Simulation summary

Within DFT (PBEsol), Bi3Ag (Pm-3m) is found to have a density of states within about 0.2 eV of the Fermi energy of 0.751 states/eV per atom.

Within SCAN, Al2Ga (I4/mmm) (under uniaxial strain of -1.6% in the [100] direction) (remark: doubtful: the k-mesh, or the interpolation on it, may be too coarse) is found to have a density of states within about 0.2 eV of the Fermi energy of 0.329 states/eV per atom and an average electron speed at the Fermi level of 13.64 10⁵ m/s.

Within DFT-LDA, Hf2CN (R-3m) (under uniaxial strain of +3% in the [0001] direction, other dimensions fixed) is found to have a density of states within about 0.2 eV of the Fermi energy of 0.235 states/eV per atom, an average electron speed at the Fermi level of 8.807 10⁵ m/s, an E_strain of 15.76 meV/atom and a uniaxial normal stress (compression negative) of 14.83 GPa.

PbCdLi2 (F-43m) was studied in LAK, where its density of states within about 0.2 eV of the Fermi energy equals 0.133 states/eV per atom.

hcp Co (P63/mmc) was studied in DFT-LDA, where its density of states within about 0.2 eV of the Fermi energy equals 0.802 states/eV per atom, its average electron speed at the Fermi level equals 3.954 10⁵ m/s, its DOS spin polarization near E_F equals -62.52 % and its highest spin magnetic moment among all atomic sites equals 1.588 μB. In the lab, it shows an ordered moment of 1.71 μB (powder, for Co).

CuMgPCl (P4/mmm) was studied in PBE+D3, where its density of states within about 0.2 eV of the Fermi energy equals 0.651 states/eV per atom and its average electron speed at the Fermi level equals 3.923 10⁵ m/s.

1T-PtSe2 (P-3m1) (-3% biaxial strain in the (0001) plane) was studied in PBE+D3(BJ), where its density of states within about 0.2 eV of the Fermi energy equals 0.246 states/eV per atom, its average electron speed at the Fermi level equals 4.423 10⁵ m/s, its E_strain equals 22.01 meV/atom and its mean in-plane normal stress in the tension-positive convention equals -5.854 GPa.

Ru2CaSrO6 (I-42m) was studied in DFT-LDA, where its density of states within about 0.2 eV of the Fermi energy equals 0.843 states/eV per atom.

Within DFT (PBE), ZrCu (R-3m) is found to have a density of states within about 0.2 eV of the Fermi energy of 1.063 states/eV per atom and an average electron speed at the Fermi level of 3.988 10⁵ m/s.

Within LAK, VSi (Cmmm) is found to have a density of states within about 0.2 eV of the Fermi energy of 0.611 states/eV per atom and an average electron speed at the Fermi level of 4.963 10⁵ m/s.

WMo3N4 (P-3m1) was studied in revPBE, where its density of states within about 0.2 eV of the Fermi energy equals 0.370 states/eV per atom.

Within r2SCAN+D3(BJ), an isolated sheet of SnZrTe4 (+1.6% in-plane biaxial strain) (remark: doubtful) is found to have a density of states within about 0.2 eV of the Fermi energy of 0.259 states/eV per atom.